Tl2AlF5 (space group P4/mbm) by r2SCAN → volume per atom 17.9 A^3/atom; vs expt.: Tl2AlF5 (Cmcm): volume 19.32 Å³/atom (diffraction)
Zr2IBr3 (space group P21/m) by r2SCAN+rVV10 → net spin moment 0.00 μB per atom
Cs2Ag2SnS4 (space group Fddd) by PBE → ΔE_f -0.71 eV/atom
IrCu3H6 (space group R-3m) by r2SCAN → ΔE_f 0.04 eV/atom
CrSnO(BO3) (space group Pnma) by r2SCAN → ρ_calc 4.87 g cm⁻³, energy above the convex hull of competing phases -15 meV atom⁻¹, E_coh per atom 5.69 eV/atom
RbY(CO3)2 (space group R-3m) by r2SCAN → ρ_calc 3.32 g cm⁻³, energy above the convex hull of competing phases 11 meV atom⁻¹, E_coh per atom 6.02 eV/atom
TaRh3H (space group Pm-3m) by PBE → net spin moment 0.00 μB per atom
Pb2MgF6 (space group I4/mmm) by HSE06 → theoretical smallest direct gap 6.23 eV, ρ_calc 7.42 g cm⁻³, energy above the convex hull of competing phases 29 meV atom⁻¹